Computed values

magnesium germanium nitride (MgGeN₂) (Pca2₁, orthorhombic) | r2SCAN+rVV10 | ΔEf -0.78 eV atom⁻¹
CaCuTiNbO₆ (R3, rhombohedral) | HSE | calculated direct gap Eg^dir 2.47 eV | calculated band gap in the presence of spin-orbit coupling 2.34 eV | ρ 4.99 g/cc | formation energy with respect to competing phases 116 meV atom⁻¹
CdInGaSnP₄ (I4̄, tetragonal) | HSE06+D3 | mean atomic volume 23.2 Å³ per atom
Ba3LaTi4O12 (P63/mmc) | r²SCAN | ρ 6.00 g/cc | formation energy with respect to competing phases 20 meV atom⁻¹ | cohesive energy (E_coh) 6.58 eV atom⁻¹ | density of states at the Fermi level 0.17 per eV per atom
cesium beryllium iodide (CsBe₂I₅) (P31m, trigonal) | r²SCAN | ρ 4.25 g/cc | formation energy with respect to competing phases 6 meV atom⁻¹ | cohesive energy (E_coh) 2.79 eV atom⁻¹
cinnabar-type HgSe (P3221) | a thermal average over PBEsol's bands (fitted to HSE06's, with spin-orbit coupling) | hole transport effective mass m*σ from HSE06 bands 1.741 m_0
copper aluminum tin sulfide (Cu₁₃Al₂SnS₁₆) (I4̄2m, tetragonal) | OFR2 | mean atomic volume 17.8 Å³ per atom
boron monosulfide (BS) (R3̄, rhombohedral) | r²SCAN (remark: without LO-TO splitting) | highest Γ-point phonon frequency 1012 cm^-1 [experiment: BS (rhombohedral layered r-BS, R-3m): highest zone-centre phonon = 1041 cm⁻¹ (powder, Raman scattering)]
CuGaTeS (Cc) | DD-r2SCANH with spin-orbit coupling | calculated E_gap 1.52 eV
Ca₂InGa₂GeSi₂O₁₂F (P2₁/m, monoclinic) | r²SCAN | bulk modulus 118 GPa
magnesium antimonide (MgSb₂) (Immm, orthorhombic) | r2SCAN+rVV10 | unscreened plasma frequency along a 4.92 eV | ωp,b 4.84 eV | unscreened plasma frequency along c 6.34 eV | maximum plasma frequency over all directions 6.34 eV
ThSiC2 (I-42d) | r²SCAN | shear modulus 81 GPa | Young modulus 209 GPa